{"compound": "Fe4Ni", "space_group": "Fmmm", "system": "(010) surface, 4.0 Å film", "method": "EAM (force field)", "γ_surf [J m-2]": 1.62}
{"compound": "spinel Sn₃N₄", "system": "point defect Vac_Sn⁰ (4-fold site), 28 atoms/cell", "lab value": "undoped Sn3N4 (γ, spinel, Fd-3m): band gap 1.6 eV (direct, approximate)", "method": "HSE06", "calculated widest band gap in the vicinity of the Fermi level [eV]": 0.664, "calculated HOMO-LUMO energy gap ΔEHL [eV]": 0.000, "total spin moment ms of the cell [μB]": 4, "largest on-site spin moment [μB]": 0.617}
{"compound": "SnSSe", "space_group": "#74", "system": "(1 1 0) surface plane, 10.6 Å thin film", "method": "r²SCAN", "ionisation energy [eV]": 6.05}
{"compound": "Fe3SSe2", "space_group": "P3m1", "system": "sheet, 1 layer", "method": "PBE+D3(BJ)", "remark": "doubtful", "net magnetic moment μ [Bohr magnetons per atom]": 0.81}
{"compound": "intermetallic PdPt", "space_group": "#129", "system": "(1 0 0) surface plane, 6.9 Å thin film", "method": "EAM (force field)", "γ_surf [J m-2]": 2.13}
{"compound": "PtNiTe2", "space_group": "P-3m1", "system": "(10-10) surface, 14.5 Å film", "method": "optB88-vdW", "vacuum work function [eV]": 4.76}
{"compound": "InGaO₃ (indium gallium oxide)", "space_group": "#161", "method": "PBEsol", "elastic stiffness constant C44 [GPa]": 65.96, "Poisson's ratio (Hill)": 0.312, "polycrystalline P-wave velocity [km s⁻¹]": 6.285, "S-wave velocity of the polycrystalline material [km s⁻¹]": 3.283, "θD from elastic constants [K]": 491.3}
{"compound": "BaTe₃ (barium telluride)", "space_group": "#113", "system": "(1 0 0) surface plane, 11.9 Å thin film", "method": "PBE", "ionisation energy [eV]": 4.16}
{"compound": "Hf₂TiS₆ (hafnium titanium sulfide)", "space_group": "#12", "system": "two-dimensional (2D) nanosheet, 1L nanosheet", "method": "LDA", "ionisation energy [eV]": 6.28}
{"compound": "AlSb (aluminum antimonide)", "system": "(1 1 0) surface plane, 11.0 Å thin film", "lab value": "electron affinity 3.6 eV (single crystal, (110) face, 300 K)", "method": "rVV10", "CBM depth below vacuum [eV]": 4.22}
{"compound": "Hf₂TiCo₃Ge₂Si", "space_group": "#6", "method": "PBEsol", "average volume per atom [Å^3/atom]": 14.0}
{"compound": "intermetallic PdSn₄", "space_group": "#68", "lab value": "formation enthalpy -135 kJ/mol", "method": "PBE", "E_f [eV atom⁻¹]": -0.23}
{"compound": "ordered Mg₀.₅Zn₀.₅F₂", "space_group": "#113", "system": "(1 0 0) surface plane, 7.1 Å thin film", "method": "HSE06@PBE", "calculated band gap [eV]": 6.93}
{"compound": "GaAl₂N₃ (gallium aluminum nitride)", "space_group": "#156", "system": "point defect P_N (site 5 of 6), 1-in-24 replacement", "method": "PBE", "length of lattice vector a [angstrom]": 3.185, "c-axis lattice parameter [angstrom]": 15.46, "⟨dNN⟩ (dopant site, 4-fold coordination) [angstrom]": 2.184, "atomic volume change ΔΩ/Ω0 [%]": 2.873}
{"compound": "Hf₃TiCN₃", "space_group": "#99", "system": "(1 1 0) surface plane, 4.5 Å thin film", "method": "r2SCAN+rVV10", "vacuum work function [eV]": 2.86}
{"compound": "AlBNP", "space_group": "#187", "system": "point defect B_P⁰, vs. pure elements, 48 atoms/cell", "method": "RPBE", "remark": "doubtful: it includes the strain energy of another functional's geometry", "formation energy [eV]": 1.63}
{"compound": "Sc₅InN₆ (scandium indium nitride)", "space_group": "#12", "method": "PBE", "directionally averaged hole effective mass (harmonic mean) [m_0]": 0.477}
{"compound": "3R-NbSe₂", "space_group": "#160", "system": "two-dimensional (2D) nanosheet, 4L", "lab value": "NbSe2 (P63/mmc): work function 5.9 eV", "method": "LDA", "vacuum work function [eV]": 5.87}
{"compound": "alpha-LiAlO2", "space_group": "R-3m", "system": "neutral H interstitial, 28-atom cell", "method": "PBE+D4", "calculated widest band gap in the vicinity of the Fermi level [eV]": 2.778, "calculated HOMO-LUMO energy gap ΔEHL [eV]": 1.725}
{"compound": "tetragonal BaFe2As2", "space_group": "I4/mmm", "lab value": "BaFe2As2 (phase not stated): band gap 0 eV (a metal, no gap)", "method": "r2SCAN+rVV10", "remark": "doubtful", "calculated band gap [eV]": 0.00}
{"compound": "ZrTi₂N₃ (zirconium titanium nitride)", "space_group": "#12", "method": "PBEsol", "average volume per atom [Å^3/atom]": 10.2}
{"compound": "VWN₂ (vanadium tungsten nitride)", "space_group": "#44", "method": "MACE-MPA-0 (machine-learned potential)", "arithmetic mean of the Voigt and Reuss shear moduli [GPa]": 143.6, "Young's modulus (Voigt–Reuss–Hill average) [GPa]": 376.8, "Poisson's ratio (Hill)": 0.312, "polycrystalline P-wave velocity [km s⁻¹]": 6.731, "S-wave velocity of the polycrystalline material [km s⁻¹]": 3.516, "θD from elastic constants [K]": 555.0}
{"compound": "Hf₄TiC₂N₃", "space_group": "#8", "system": "point defect Ti_Hf⁰ (site 1 of 4), 30 atoms/cell", "method": "r²SCAN", "electronic density of states near the Fermi level (within about 0.4 eV) [states/eV per atom]": 0.212}
{"compound": "MnFeNi", "space_group": "P3m1", "method": "MACE-MPA-0 (machine-learned potential)", "elastic stiffness constant C44 [GPa]": 70.95, "Poisson's ratio (Hill)": 0.259, "polycrystalline P-wave velocity [km s⁻¹]": 5.197, "S-wave velocity of the polycrystalline material [km s⁻¹]": 2.965, "θD from elastic constants [K]": 439.4}